First-principles data

DFT-PBE gives Ti4NbN5 (titanium niobium nitride) in R-3m (+1.6% uniaxial strain along [0001]) a density of states within about 0.2 eV of the Fermi level of 0.424 states/eV per atom.
DFT (LDA) gives ordered PbS0.5Se0.5 in Amm2 a hole mass (harmonic mean over directions) of 0.233 m_e.
AM05 predicts that CuFe7C2 (copper iron carbide) in P4/mmm (remark: doubtful: it includes the strain energy of another functional's geometry) has a formation energy of 0.18 eV per atom.
DFT-PBEsol predicts that Pt3Cu2Hg3 intermetallic in P4mm (+1% biaxial strain in the (001) plane) has a volume of 16.3 Å³ per atom.
HSE03 gives layered Li2MnO3 in C2/m (+1.6% uniaxial strain along [010]) a calculated smallest direct gap of 3.952 eV and a largest spin moment on one atom of 2.876 μB. In the lab, unstrained Li2MnO3 (C2/m) shows an optical gap of 2.03 eV (roughly, at an unstated temperature, from the optical absorption edge) and an ordered moment of 2.345 μB (for Mn, 6 K, neutron powder diffraction).
DFT-PBEsol gives RuNiGe2 (ruthenium nickel germanide) in P2_1 (-2.4% biaxial strain in the (010) plane) a lattice constant a of 4.583 Å, a lattice constant b of 4.910 Å, a lattice constant c of 4.622 Å, a density of 9.741 g/cm³, a mean distance to the nearest neighbour of 2.393 Å and a shortest distance from Ru to its first shell of neighbours of 2.405 Å.
DFT-PBEsol gives selenium in P3_121 a hole mass (harmonic mean over directions) of 0.206 m_e, a shear modulus (Hill average) of 19.70 GPa, a Young's modulus (Hill average) of 48.22 GPa, an elastic constant C11 of 37.01 GPa and an elastic constant C12 of 10.38 GPa. Experiment gives Se (P3121) a hole mass of 1.4 m_e (trigonal, density-of-states), a shear modulus of 6.6 GPa (trigonal gray, polycrystal), a Young's modulus of 23.4 GPa (hexagonal, isotropic average from single-crystal elastic constants, ultrasonics), a C11 of 19.8 GPa (at room temperature, on a single crystal) and a C12 of 7.1 GPa (hexagonal, single crystal, 300 K).
DFT (LDA) gives ordered In0.8Ga0.2P0.2As0.8 in I4mm a calculated band gap of 0.00 eV.
DFT-PBE predicts that ordered In0.6Al0.4P in R3m has an elastic constant C13 of 36.01 GPa, an elastic constant C33 of 133.7 GPa, an elastic constant C44 of 31.84 GPa, a Poisson's ratio (Hill average) of 0.272, a Vickers hardness (empirical estimate) of 5.481 GPa and a longitudinal speed of sound in a polycrystal of 5.516 km/s.
CHGNet 0.3.0 (machine-learned potential) predicts that HfSiO4 in F-43m (+1% biaxial strain in the (111) plane) has a volume of 23.4 Å³ per atom. As measured, unstrained HfSiO4 (I41/amd) has a volume of 10.73 Å³/atom (diffraction).
PET-MAD-S 1.6+D3(BJ) (machine-learned potential) predicts that cubic barium titanate has a shear modulus (Hill average) of 117.5 GPa, a Young's modulus (Hill average) of 287.2 GPa, an elastic constant C11 of 310.2 GPa, an elastic constant C12 of 103.4 GPa and an elastic constant C44 of 128.0 GPa. Experimentally, it has a Young's modulus of 120 GPa (cubic, ceramic, above Tc), a C11 of 214 GPa (cubic), a C12 of 140 GPa (cubic) and a C44 of 119 GPa (cubic). Experimentally, BaTiO3 (P4mm) has a shear modulus of 37 GPa (298 K).
DFT-PBEsol predicts that CsAg2In2As3 (cesium silver indium arsenide) in P-4m2 (+0.75% biaxial strain in the (001) plane) has a volume of 26.3 Å³ per atom.
DFT-PBE predicts that hcp Ag in P63/mmc has a volume of 17.9 Å³ per atom. Measurements on Ag (P63/mmc) find a volume of 17.81 Å³/atom (diffraction).
B3LYP gives GaP in F-43m (on the lattice of InP) a calculated band gap of 0.69 eV. In experiments on unstrained GaP (cubic, F-43m), the band gap is 2.26 eV (300 K).
DFT-PBEsol predicts that SrZn2N2 in P-3m1 has a lowest optical phonon at the zone centre (negative if imaginary) of 128.8 cm⁻¹.
optB88-vdW gives a sheet of NiO (on the lattice of SnO) a work function of 5.33 eV.